Simulation summary

We ran r2SCAN+rVV10 on NaCuMn2O6 (Cmcm) and found that its theoretical lowest direct bandgap is 1.23 eV.

We ran r2SCANh on tetragonal Mg₂CdZn₂S₅ (I-4m2) and found that its theoretical lowest direct bandgap is 3.44 eV, its theoretical density is 3.44 g/cm³ and its decomposition energy ΔEd (compound minus competing phases) is 26 meV/atom.

When trigonal GaHfTaO₆ (P312) is calculated with HSE06, the theoretical lowest direct bandgap is 5.02 eV.

We ran r2SCAN on orthorhombic CaO₆ (Ccce) and found that its theoretical lowest direct bandgap is 1.74 eV.

We ran PBE on Sr2ZrTiO6 (I4/m) and found that its theoretical lowest direct bandgap is 2.67 eV.

When ThHfBr8 (I-4m2) is calculated with HSE06, the theoretical lowest direct bandgap is 3.61 eV.

We ran HSE06 on hexagonal KAgSe (P-6m2) and found that its theoretical lowest direct bandgap is 1.09 eV.

When rhombohedral Na₃Lu₅Au₂O₁₀ (R-3m) is calculated with HSE06, the theoretical lowest direct bandgap is 3.69 eV.

When Cs2Sn2O3 (I213) is calculated with r2SCAN+rVV10, the theoretical lowest direct bandgap is 1.71 eV.

When trigonal LuAgSe₂ (P-3m1) is calculated with HSE06, the theoretical lowest direct bandgap is 2.54 eV.

When orthorhombic Cs₃Si₃P₅ (Pmm2) is calculated with HSEsol, the theoretical lowest direct bandgap is 0.94 eV, the theoretical density is 3.64 g/cm³ and the decomposition energy ΔEd (compound minus competing phases) is 111 meV/atom.

When InCr3S6 (R3) is calculated with r2SCAN, the theoretical lowest direct bandgap is 1.20 eV.

We ran HSE06 on rhombohedral Cs₂CuInBr₆ (R-3m) and found that its theoretical lowest direct bandgap is 1.27 eV.

When orpiment (As2S3) (P21/c) is calculated with HSE06, the theoretical lowest direct bandgap is 3.12 eV. In the lab, As2S3 (phase not stated) shows a smallest direct gap of 2.9 eV (single crystal, 10 K, strong direct-transition edge, optical absorption).

We ran HSE06 on hexagonal Cs₂Pt₃S₄ (P6₃/mmc) and found that its theoretical lowest direct bandgap is 2.82 eV.

We ran HSE06 on BaSF (C2/m) and found that its theoretical lowest direct bandgap is 3.68 eV. Experiment gives BaSF (C2/m) a band gap of 2.7 eV (optical reflectance).

When orthorhombic NaSbO₂(OH)₂ (Pnc2) is calculated with r2SCAN+rVV10, the theoretical lowest direct bandgap is 3.05 eV.

We ran r2SCAN+U on BaCoTeO6 (P6322) and found that its theoretical lowest direct bandgap is 1.94 eV.

When monoclinic LaSiPS₂ (Cc) is calculated with HSE06, the theoretical lowest direct bandgap is 2.79 eV.

When monoclinic CsBiO₂ (C2/c) is calculated with HSE06, the theoretical lowest direct bandgap is 3.40 eV.

When monoclinic CsPSO₆ (P2₁) is calculated with HSE06, the theoretical lowest direct bandgap is 7.06 eV.

We ran HSE06 on MnSe (Cc) and found that its theoretical lowest direct bandgap is 2.85 eV. Experimentally, MnSe (F-43m) has a band gap of 3.4 eV (film).

When tetragonal CaS·2H₂O (P4mm) is calculated with r2SCAN+rVV10, the theoretical lowest direct bandgap is 4.18 eV.

We ran HSE06 on tetragonal BiGaO₃ (P4mm) and found that its theoretical lowest direct bandgap is 3.79 eV.